Compound & Space group & System & Method & Remark & Result & experiment \\
\hline
ordered Hf0.5Zr0.5N & #123 & - & revPBE & - & near-Fermi-level density of states (DOS, window half-width ≈ 0.2 eV) 0.301 states/eV per atom; mean Fermi velocity ⟨v_F⟩ 10.40 10⁵ m/s & - \\
In3Lu & #221 & - & r2SCAN & - & near-Fermi-level density of states (DOS, window half-width ≈ 0.2 eV) 0.406 states/eV per atom & - \\
Ba2AlTaSe6 & P4/mmm & - & PET-OMat-S (machine-learned potential) & - & cell volume per atom 26.9 Å³/atom & - \\
O2Ti & #154 & - & PBEsol & - & E_f -3.01 eV per atom & O2Ti (phase not stated): formation enthalpy = -3.264 eV/atom (298 K) \\
Hf3NbO8 & #115 & +1.6% biaxial strain in the (110) plane, other dimensions held & PBE & - & energy difference ΔE with respect to the unstrained lattice 6.556 meV atom⁻¹; average in-plane normal stress (+ tensile, − compressive) 6.037 GPa & - \\
O4TaTi & #65 & - & PBEsol & - & D_calc 7.299 g/cc; mean nearest-neighbour (NN) spacing 1.996 angstrom; lattice parameter a 6.619 angstrom; unit-cell parameter b 6.749 angstrom; lattice parameter c 2.982 angstrom; average nearest-neighbor distance at the 6-coordinate Ta site 2.013 angstrom & - \\
N2TiVW2 & #20 & -2% biaxial strain in the (001) plane & PET-OMat-S (machine-learned potential) & - & cell volume per atom 11.6 Å³/atom & - \\
AlBN2 & #187 & at 2 GPa & rVV10 & - & effective mass of electrons 0.68 m0 & - \\
B2 PtAl & Pm-3m & -0.75% biaxial strain in the (001) plane & MEAM (force field) & - & energy difference ΔE with respect to the unstrained lattice 0.988 meV atom⁻¹; average in-plane normal stress (+ tensile, − compressive) -1.601 GPa & - \\
Mo2NbS8W & #8 & at 1.5 GPa & PBE+D3(BJ) & doubtful & near-Fermi-level density of states (DOS, window half-width ≈ 0.4 eV) 0.239 states/eV per atom & - \\
4H-SiC & P63mc & at 10 GPa & GW (G₀W₀@PBEsol) & - & calculated E_gap 3.09 eV & SiC (4H polytype, P63mc) at ambient pressure: band gap = 3.26 eV \\
ordered WS1.25Se0.75 & #6 & +1% biaxial strain in the (001) plane & GW (G₀W₀@PBE) & - & calculated direct gap E_g,dir 1.805 eV & - \\
C4HfTa3 & #221 & at 7.5 GPa & PET-OMAD-S (machine-learned potential) & - & cell volume per atom 10.9 Å³/atom & - \\
ordered Mg0.75Zn0.25O & #221 & - & r2SCAN & - & calculated E_gap 3.00 eV & - \\
CuMn2NiSb2 & #160 & +1.6% uniaxial strain along [0001], other dimensions held & PBE & - & near-Fermi-level density of states (DOS, window half-width ≈ 0.2 eV) 0.331 states/eV per atom; spin polarisation near the Fermi level 9.16 %; largest single-site spin moment (m_max) 4.016 μB & - \\
S5SeSn2V & #156 & -2.4% uniaxial strain along [1-100] & rev-vdW-DF2 & - & cell volume per atom 21.5 Å³/atom & - \\
Be3In & #187 & on the lattice of Be3Al & LDA+SOC & - & near-Fermi-level density of states (DOS, window half-width ≈ 0.2 eV) 0.255 states/eV per atom; mean Fermi velocity ⟨v_F⟩ 9.499 10⁵ m/s & - \\
CrRh3 & #221 & - & PBE & without LO-TO splitting & highest optical phonon frequency at Γ 222 1/cm & - \\
GaS3Zr2 & #164 & at 0.5 GPa & PBE+rVV10L & - & near-Fermi-level density of states (DOS, window half-width ≈ 0.2 eV) 0.294 states/eV per atom & - \\
GaAlS3 & Cm & - & MACE-MPA-0 (machine-learned potential) & - & bulk modulus B_0 71 GPa & - \\
Al2BiO6Ru & #146 & - & r2SCAN & - & near-Fermi-level density of states (DOS, window half-width ≈ 0.2 eV) 0.399 states/eV per atom; spin polarisation near the Fermi level -99.99 %; largest single-site spin moment (m_max) 0.807 μB & - \\
AsCo3Mn3PSb & #174 & at 7.5 GPa & PBE & - & calculated E_gap 0.00 eV & - \\
CMnP & #25 & - & PBE & - & D_calc 5.061 g/cc; mean nearest-neighbour (NN) spacing 1.880 angstrom; lattice parameter a 2.850 angstrom; unit-cell parameter b 4.866 angstrom; lattice parameter c 4.633 angstrom; average nearest-neighbor distance at the 2-coordinate Mn site 2.199 angstrom & - \\
InO3Y & #155 & - & PBE & - & minimum optical phonon frequency ω_min at the Γ point (imaginary modes negative) 127.5 1/cm & - \\
cubic LaAlO3 & Pm-3m & -3% uniaxial strain along [110] & PBE+D4 & - & cell volume per atom 10.7 Å³/atom & unstrained LaAlO3 (Pm-3m): volume = 11.08 Å³/atom (diffraction) \\
ordered In0.25Ga0.75N & #115 & -1.2% biaxial strain in the (001) plane & PBEsol & - & cell volume per atom 12.2 Å³/atom & - \\
CoCuW6 & #200 & - & LDA & - & magnetic moment per atom 0.06 μ_B/atom & - \\
RbAuSe & Cmcm & +4.5% biaxial strain in the (001) plane & PBEsol & - & low-frequency dielectric constant 8.6 & - \\
Cr2Te3 & #148 & +2.4% uniaxial strain along [0001] & HSE06 & - & magnetic moment per atom 0.02 μ_B/atom & unstrained CrTe1.5 (alloy, P-31c): saturation moment per atom = 0.72 μB (5 K, magnetisation isotherm) \\
AuCoMg & #38 & - & EAM (force field) & doubtful: it relaxed to a cell whose proportions differ from the given one's by over 8%; without LO-TO splitting & highest optical phonon frequency at Γ 394 1/cm & - \\
Cd3Hg3STe5 & #47 & - & PBE & - & D_calc 8.069 g/cc; mean nearest-neighbour (NN) spacing 2.946 angstrom; lattice parameter a 4.203 angstrom; unit-cell parameter b 6.133 angstrom; lattice parameter c 12.85 angstrom; average nearest-neighbor distance at the 6-coordinate Hg site 3.023 angstrom & - \\
CHg2Na2Se & #187 & - & vdW-DF-cx & doubtful: it relaxed to a cell whose proportions differ from the given one's by over 8% & cell volume per atom 20.9 Å³/atom & - \\